DFT results

NaMnO2 (No. 13), manganese-site zinc (ZnMn), 1 of 8 replaced by vdW-DF-cx (remark: doubtful: it includes the strain energy of another functional's geometry) -> substitutional energy 1.28 eV
awaruite (Ni3Fe) by PBEsol -> formation energy per atom -0.09 eV atom⁻¹
CoCu (No. 187) by SevenNet-0 (machine-learned potential) -> average volume per atom 11.4 Å³/atom
Fe2Ni3(100) (No. 12), 7.1 Å slab by PBEsol -> DOS near EF (about ±0.2 eV) 1.064 states/eV per atom, spin polarization P close to the Fermi level -66.80 %, maximum atom-resolved spin moment 2.894 μ_B
SrZrGaSb (No. 38) by PBE -> formation energy per atom -0.44 eV atom⁻¹
LaSO(110) (No. 64), 13.4 Å slab by PBEsol -> conduction band minimum below the vacuum level 1.79 eV
ZnSiN2(11-20) (No. 160), 4.6 Å slab by PBE -> γ_surf 1.27 J/m^2
zinc-blende HgSe by MACE-MPA-0 (machine-learned potential) -> average volume per atom 31.1 Å³/atom; vs measured: volume 27.98 Å³/atom (diffraction)
Ti3Nb3Al2C4 (No. 164), aluminum-site indium (InAl), In doping level: 25% by PBEsol -> lattice parameter a 3.088 angstrom, c 18.89 angstrom, mean distance between the dopant and its 12 nearest neighbours 3.048 angstrom, change in cell volume per atom 1.268 %
Pt3NiSiGe3 (No. 6), platinum-site palladium (PdPt) (next to 4 Ge, 4 Pt and 2 Si), Pd doping level: 16.7% by PBEsol -> DOS near EF (about ±0.4 eV) 0.293 states/eV per atom
MoP2(100) (No. 12), 11.1 Å slab by LDA -> DOS near EF (about ±0.2 eV) 0.388 states/eV per atom
CsBSe3(001) (No. 14), 5.9 Å slab by PBE0@PBE -> ionization energy 5.56 eV
cubic BP(110), 6.4 Å slab by PBEsol -> ionization energy 5.78 eV
Ga6P3SbAs2 (Pm) by PBEsol -> CBM effective mass 0.06 m₀
Mg3B2O6 (Pnnm), Ca substituting for Mg (site 2 of 2), 1 in 12 by PET-OMat-S (machine-learned potential) -> substitutional energy -0.18 eV
Cs2BrI (No. 123) by WC -> calculated band gap Eg 3.60 eV
InGaSe2(110) (No. 123), 11.3 Å slab by PBEsol -> DOS near EF (about ±0.2 eV) 0.400 states/eV per atom
SnGeBi4Te8 (No. 12), 2D sheet, 1 monolayer by rev-vdW-DF2 -> hole effective mass (harmonic mean over directions) 0.636 m₀
CoNiSi4 (R-3m), (11-20) surface, 5.7 Å film by PET-OMat-S (machine-learned potential) -> γ_surf 1.52 J/m^2
BAlN2 (P3m1), (11-20) surface, 8.6 Å film by PBE+D4 -> conduction band minimum below the vacuum level 2.43 eV
SrZrO3 (Pnma), (100) surface, 5.9 Å film by PBE -> conduction band minimum below the vacuum level 1.77 eV
TiCuAl4(010) (No. 38), 5.9 Å slab by SevenNet-l3i5 (machine-learned potential) -> γ_surf 1.27 J/m^2
InGaSSe (No. 156), neutral selenium vacancy defect (VSe) (next to 3 Ga), 32 atoms/cell by PBE+D3 -> calculated largest Eg near the Fermi energy 0.271 eV, calculated HOMO-LUMO gap 0.271 eV
GeS (R3m), (11-20) surface, 22.6 Å film by BLYP -> conduction band minimum below the vacuum level 3.71 eV; vs measured: GeS (Pnma): electron affinity 4.11 eV (photoemission ionisation energy minus band gap)
Rb6PAs (P-6m2), (11-20) surface, 15.3 Å film by PBE (remark: doubtful) -> E_vac − EF 2.26 eV
Ni (Fm-3m), (001) surface, 8.7 Å film by PBE -> DOS near EF (about ±0.2 eV) 1.645 states/eV per atom, spin polarization P close to the Fermi level -79.88 %, maximum atom-resolved spin moment 0.779 μ_B
NiAl(11-20) (No. 166), 4.1 Å slab by LDA -> E_vac − EF 4.41 eV; vs measured: NiAl (Pm-3m): work function 4.8 eV (single crystal, (110) face)
1T-TiSe2, neutral selenium vacancy defect (VSe), in-plane strain: -3.6% biaxial, plane: (0001), cell size: 27 atoms, μ_Ti at the Ti-rich limit by MACE-MPA-0 (machine-learned potential) (remark: doubtful: it includes the strain energy of another functional's geometry) -> formation energy E_f -0.02 eV
InGa2AlO6 (No. 8) by PBEsol -> mean separation ⟨d⟩ between gallium and its 4 closest neighbors 1.921 angstrom, mean separation ⟨d⟩ between indium and its 4 closest neighbors 2.128 angstrom
Ga2AsP (Cm), (010) surface, 5.9 Å film by rSCAN (remark: doubtful: it includes the strain energy of another functional's geometry) -> γ_surf 0.76 J/m^2
NaH (Fm-3m) by r2SCAN -> CBM effective mass 0.48 m₀
CaMgFeH6 (No. 216) by r2SCAN -> lattice parameter a 6.685 angstrom